Crystal & Symmetry & Method & Remark & Heat of formation [eV/atom] & observed \\
\hline
rhombohedral Al1 Au1 Cl1 N1 & R3m, rhombohedral & GGA-PBE & doubtful: it includes the strain energy of another functional's geometry & 0.22 & - \\
γ-Si3N4 & Fd-3m, cubic & r2SCAN+D4 & - & -1.21 & formation enthalpy -776 kJ/mol (powder, oxide melt drop solution calorimetry) \\
cubic K2SnCl6 & Fm-3m & RPBE & doubtful: it includes the strain energy of another functional's geometry & -1.41 & formation enthalpy -1482 kJ/mol (powder, 298 K, experimental value quoted from the HSC Chemistry 8 database) \\
hexagonal N3 Ti1 W2 & P-6m2, hexagonal & SevenNet-0 (machine-learned potential) & - & -0.71 & - \\
cubic Al1 Ga1 O3 & Pm-3m, cubic & GGA-PBEsol & - & -1.66 & - \\
Ti2WVO8 & Cmmm & r2SCAN+rVV10 & not the ground state & -2.92 & - \\
trigonal Pt2 Se6 V1 & P-3m1, trigonal & GGA-PBEsol & doubtful: it includes the strain energy of another functional's geometry & -0.46 & - \\
CuZnO2 & P3m1 & GGA-PBE & - & -0.90 & - \\
Zr2S3Te & P3m1 & optB88-vdW & - & -1.63 & - \\
Ge3Si3N8 & Cc & r2SCAN meta-GGA & - & -0.71 & - \\
tetragonal ordered PbZr0.5Ti0.5O3 & I4mm, tetragonal & r2SCAN+rVV10 & doubtful: it relaxed to a cell whose proportions differ from the given one's by over 8% & -2.68 & - \\
tetragonal Cu2 Nb1 Si4 Y1 & P4mm, tetragonal & optB88-vdW & - & -0.31 & - \\
orthorhombic C5 Hf2 Nb1 Ta2 & Imm2, orthorhombic & PET-OMAD-S (machine-learned potential) & - & -0.85 & - \\
Sr5Cl2Br8 & P4/n & GGA-PBE & doubtful: it includes the strain energy of another functional's geometry & -2.28 & - \\
ZnPbSi & P63/mmc & GGA-PBEsol & - & 0.47 & - \\
tetragonal Co1 Cu2 Pt1 & P4mm, tetragonal & SCAN & doubtful: it includes the strain energy of another functional's geometry & -0.06 & - \\